Computed values

compound & symmetry & case & theory & remark & bulk modulus [GPa] & expt. \\
\hline
InGa$_5$P$_4$ & #160 & - & SevenNet-0 (machine-learned potential) & - & 56 & - \\
FeSi-type RuSi & - & - & DFT (PBE) & doubtful & 208 & - \\
Sr2ZrRuO6 & C2/m & - & SevenNet-0 (machine-learned potential) & - & 154 & - \\
α-SnSe & Pnma & - & rev-vdW-DF2 & - & 30 & bulk modulus 31.1 GPa (alpha-SnSe, GeS type, orthorhombic Pnma, synchrotron powder XRD in DAC) \\
Au$_3$CuSi$_4$ & #10 & - & PET-MAD-S 1.6 (machine-learned potential) & - & 122 & - \\
rutile SnO$_2$ & #136 & - & PET-MAD-S 1.6 (machine-learned potential) & - & 201 & bulk modulus 212.3 GPa (adiabatic) \\
Nb$_4$V$_2$C$_3$N$_3$ & #156 & - & PET-OMat-S (machine-learned potential) & - & 269 & - \\
rock-salt InN & #225 & - & GFN1-xTB (tight binding) & - & 126 & bulk modulus 170 GPa (rocksalt) \\
BaCd$_2$P$_2$ & #164 & - & PET-OMAD-S (machine-learned potential) & - & 54 & - \\
CdZn$_3$Te$_4$ & #156 & - & PET-MAD-S 1.6 (machine-learned potential) & - & 44 & - \\
Ti2PtNiSi4 & Pm & - & PET-OMat-S (machine-learned potential) & - & 136 & - \\
fcc Ir & Fm-3m & - & DFT (PBEsol) & - & 387 & bulk modulus 362 GPa \\
Hf2GeSi3 & C2 & - & SevenNet-0 (machine-learned potential) & - & 131 & - \\
Al & Fm-3m & - & RPBE & - & 76 & bulk modulus 75.2 GPa (isothermal) \\
wurtzite MgSe & #186 & - & DFT (PBE) & - & 45 & MgSe (Fm-3m): bulk modulus 62.8 GPa (powder, energy-dispersive X-ray diffraction under pressure) \\
VNiSi & #216 & - & DFT (r2SCAN) & - & 191 & - \\
SnPbSi$_{14}$ & #111 & - & DFT (PBEsol) & - & 82 & - \\
Ge$_4$C & #12 & - & GFN1-xTB (tight binding) & - & 87 & - \\
Ca3Al & Fm-3m & - & DFT (LDA) & - & 29 & - \\
Na$_6$Cl$_5$Br & #65 & - & DFT (PBE) & - & 23 & - \\
Hf$_2$SiN$_4$ & #227 & on the lattice of Ge2SiN4 & MACE-MPA-0 (machine-learned potential) & - & 513 & - \\
CsCl-type AlNi & - & - & DFT (r2SCAN) & - & 177 & bulk modulus 166 GPa \\
MoCoCdAl$_9$ & #187 & - & PET-OMat-S (machine-learned potential) & - & 64 & - \\
MgI$_2$ & #166 & - & PET-MAD-S 1.6+D3(BJ) (machine-learned potential) & - & 18 & - \\
simple cubic As & - & - & r2SCAN+rVV10 & - & 87 & As (R-3m): bulk modulus 41.2 GPa (single crystal, single-crystal X-ray diffraction in helium at room temperature) \\
NbP & #109 & - & DFT (PBE) & - & 190 & bulk modulus 207 GPa (synchrotron XRD in a diamond anvil cell) \\
InAlSb$_2$ & #160 & - & DFT (LDA) & - & 51 & - \\
B2 AuZn & Pm-3m & - & WC & - & 142 & bulk modulus 131.5 GPa (single crystal, from measured elastic constants) \\
In$_3$AlN$_2$Sb$_2$ & #25 & - & PET-OMAD-S (machine-learned potential) & - & 65 & - \\
Hg$_2$Zn$_5$STe$_6$ & #160 & - & SevenNet-0+D3(BJ) (machine-learned potential) & - & 47 & - \\
Mg$_3$ZnO$_4$ & #65 & - & optB86b-vdW & - & 164 & - \\
SnGe$_3$Si$_2$N$_8$ & #6 & - & PET-OMAD-S (machine-learned potential) & - & 164 & - \\